Computed values

crystal & space group & case & measured & functional & remark & result \\
\hline
PtCu2Al3 & Cmmm & - & - & GGA-PBEsol & - & K_0 155 GPa \\
Ag2SnSe3 & Imm2 & - & - & GGA-PBEsol & - & density of states within about 0.2 eV of the Fermi energy 0.122 states/eV per atom; shear modulus (VRH average) 12.44 GPa; Young's modulus (Voigt–Reuss–Hill average) 34.62 GPa; ν_VRH 0.392; longitudinal sound speed in the polycrystalline material 3.450 km/s; speed of sound (shear waves, polycrystal) 1.455 km/s \\
rhombohedral Ge₂La₂S & R3̄m, No. 166 & - & - & GGA-PBEsol & - & minimum optical phonon frequency ω_min at the Γ point (imaginary modes negative) 96.17 cm^-1 \\
cubic HgLiRbTe & F4̄3m, No. 216 & - & - & SCAN & - & volume per atom 32 Å³ per atom \\
NiAs-type scandium monotelluride & - & -1% [11̄00] uniaxial strain & - & HSE & - & calculated band gap 0.0 eV \\
A15 GeV₃ & - & - & volume = 13.61 Å³/atom (diffraction) & TM & - & volume per atom 13 Å³ per atom \\
CsSeO4 & P-1 & - & - & MACE-MPA-0 (machine-learned potential) & - & K_0 11 GPa \\
tetragonal ordered Hg₀.₂₅Zn₀.₇₅O & P4̄m2, No. 115 & - & - & MACE-MPA-0 (machine-learned potential) & - & volume per atom 14 Å³ per atom \\
tetragonal AlMo₄ & I4/m, No. 87 & - & - & GGA-PBEsol & - & density of states within about 0.2 eV of the Fermi energy 0.561 states/eV per atom; shear modulus (VRH average) 113.3 GPa; Young's modulus (Voigt–Reuss–Hill average) 293.1 GPa; single-crystal elastic constant C11 382.2 GPa; single-crystal elastic constant C12 150.5 GPa; single-crystal elastic constant C13 169.8 GPa \\
NbVTa2 & Fm-3m & - & - & r2SCAN+SOC & - & E_f 0.0 eV/atom \\
orthorhombic ordered Ba₀.₅Sr₀.₅Mg₂Cu₂ & Cmmm, No. 65 & - & - & r²SCAN & - & density 4.195 g/cm3; nearest-neighbor distance averaged over all atoms 2.782 Å; a-axis lattice constant 6.227 Å; unit-cell parameter b 11.80 Å; unit-cell parameter c 6.210 Å; average distance d_avg from Ba to the 16 nearest atoms 3.520 Å \\
tetragonal Cd₂LaPt₂ & I4/mmm, No. 139 & - & - & r2SCAN+SOC & doubtful: it includes the strain energy of another functional's geometry & E_f -0.8 eV/atom \\